First-principles data

Compound & Space group & System & Method & Remark & Result & experimental value \\
\hline
Y2ZnGa & P4/mmm & - & MACE-MPA-0 (machine-learned potential) & - & G$_H$ 32.95 GPa; Hill Young's modulus E$_H$ 84.61 GPa; single-crystal elastic constant C11 97.13 GPa; single-crystal elastic constant C12 50.93 GPa; single-crystal elastic constant C13 50.28 GPa; single-crystal elastic constant C33 90.65 GPa & - \\
P1 Sb1 Si1 Zn1 & Cc & under biaxial strain of +1.5% in the (001) plane & r²SCAN+D3(BJ)-ATM & doubtful & relative permittivity ε$_r$ (electronic contribution, averaged over directions) 12.31; long-wavelength index of refraction (isotropic average) 3.509 & - \\
Ca2 I1 N1 & P6$_3$/mmc & under biaxial strain of +3% in the (10$\bar{1}$0) plane, other dimensions fixed & hybrid DFT (HSE06) & - & computed smallest valence-to-conduction band gap at the same k-point 3.167 eV & - \\
fcc Pd & - & +1.6% [111] uniaxial strain, lateral dimensions fixed & DFT (PBEsol) & - & ρ$_{0λ}$ within the basal plane 3.937 10⁻¹⁶ Ω m²; ρλ product along [001] 4.481 10⁻¹⁶ Ω m²; E$_{strain}$ 3.457 meV atom⁻¹; uniaxial normal stress (compression negative) 4.538 GPa & - \\
S4 Ti1 Zr1 & P$\bar{3}$m1 & under biaxial strain of -2.25% in the (0001) plane, other dimensions fixed & PBEsol0 & - & computed band gap E$_g$ 1.5 eV & - \\
Ba1 Ca1 H2 N2 & I4$_1$md & - & TPSS & doubtful & orientationally averaged effective hole mass (harmonic average) 0.894 m0 & - \\
Li3 O4 Rh1 & Cmmm & under biaxial strain of +1% in the (010) plane & DFT (PBEsol) & - & largest normal-mode wavenumber at the simulation cell's Brillouin-zone center 662.1 1/cm; maximum site-projected spin moment 0.829 μB; E$_{strain}$ 0.913 meV atom⁻¹; ⟨σ$_∥$⟩ (tension positive) 1.648 GPa & - \\
Al1 Cs1 S2 & Ama2 & - & DFT (PBEsol) & - & mean atomic volume 33 Å3/atom & - \\
Cu1 Ir2 Sc3 & Cmmm & - & DFT (r2SCAN) & - & unit-cell parameter a 4.595 angstrom; unit-cell edge length b 13.81 angstrom; unit-cell edge length c 3.158 angstrom; crystallographic density D$_x$ 9.661 g/cm³; mean nearest-neighbour distance 2.783 angstrom & - \\
As1 Bi2 P1 Sc4 & P2/m & under 0.5 GPa & DFT (PBEsol) & - & lowest optical-branch frequency at the BZ center (negative for an imaginary mode) 64.79 1/cm & - \\
In2GaAl3P6 & P31m & - & hybrid DFT (HSE06) & - & formation energy -0.5 eV/atom & - \\
InAlPSb & Pmm2 & -3% biaxial strain in the (001) plane & DFT (LDA) & - & mean atomic volume 26 Å3/atom & - \\
In2Ga2PAs3 & P3m1 & +2.4% uniaxial strain along [0001] & DFT (PBEsol) & - & E$_{strain}$ 5.275 meV atom⁻¹; uniaxial normal stress (compression negative) 2.842 GPa & - \\
As2 F8 K1 Rb1 & C2 & - & DFT (PBEsol) & - & K$_0$ 16 GPa & - \\
Al3InSe4 & Pm-3m & -0.8% uniaxial strain along [110] & PET-MAD-S 1.6 (machine-learned potential) & - & lowest optical-branch frequency at the BZ center (negative for an imaginary mode) 53.63 1/cm & - \\
B1 Bi3 In2 & Cm & - & hybrid DFT (HSE06) & - & lowest optical-branch frequency at the BZ center (negative for an imaginary mode) 11.55 1/cm & - \\
As1 I5 Sn4 & C2/m & - & hybrid DFT (HSE06) & - & mean interatomic distance between iodine and its 3 nearest neighbouring atoms 3.210 angstrom & - \\
Ca8CoPt & Fm-3m & - & DFT (r2SCAN) & - & formation energy -0.1 eV/atom & - \\
Ti3CN2 & P-3m1 & - & RPA@r²SCAN & - & formation energy -1.5 eV/atom & - \\
cubic AlN & F$\bar{4}$3m & -1% uniaxial deformation along [110] & r²SCAN+rVV10 & - & mean atomic volume 10 Å3/atom & unstrained AlN (P63mc): volume = 10.43 Å³/atom (diffraction) \\
MgAs2 & I4122 & - & B1WC & - & computed smallest valence-to-conduction band gap at the same k-point 1.528 eV & - \\
Hf2 Mo1 S6 & R$\bar{3}$ & - & rVV10 & - & K$_0$ 41 GPa & - \\
B4 Cr1 & Immm & +1.6% [100] uniaxial strain, lateral dimensions fixed & hybrid DFT (HSE06) & - & lowest optical-branch frequency at the BZ center (negative for an imaginary mode) 364.4 1/cm & - \\
Mg2 Si1 & P$\bar{6}$2m & - & PET-MAD-S 1.6 (machine-learned potential) & - & mean atomic volume 19 Å3/atom & Mg2 Si1 (Fm-3m): volume = 21.34 Å³/atom (diffraction) \\
Al3 Cu2 W3 & P3m1 & - & EAM (force field) & - & lowest optical-branch frequency at the BZ center (negative for an imaginary mode) 62.72 1/cm & - \\
TiAl3-type Pd3In & I4/mmm & at 5 GPa & hybrid DFT (HSE06) & without LO-TO splitting & highest Γ-point phonon frequency 215 1/cm & - \\
Al1 Au2 In1 S2 Se2 & C2 & - & DFT (PBEsol) & without LO-TO splitting & highest Γ-point phonon frequency 452 1/cm & - \\
Co4 Ni1 Ta1 & F$\bar{4}$3m & - & optB88-vdW & - & net spin moment 0.6 μB per atom & - \\
CaYPd4In2 & P-6m2 & - & DFT (PBEsol) & - & near-Fermi-level density of states (DOS, window half-width ≈ 0.2 eV) 0.514 states/eV per atom; G$_H$ 33.60 GPa; Hill Young's modulus E$_H$ 89.93 GPa; single-crystal elastic constant C11 156.0 GPa; single-crystal elastic constant C12 86.61 GPa; single-crystal elastic constant C13 61.16 GPa & - \\
O6 S1 Sb2 & C2/c & under biaxial strain of -2.25% in the (010) plane & mBEEF & - & computed band gap E$_g$ 3.5 eV & - \\
Li2 Pb1 Se2 & P$\bar{3}$m1 & - & DFT (LDA) & doubtful: it includes the strain energy of another functional's geometry & formation energy -1.0 eV/atom & - \\
As1 Au1 Ge1 & R3m & - & DFT (PBEsol) & - & K$_0$ 63 GPa & - \\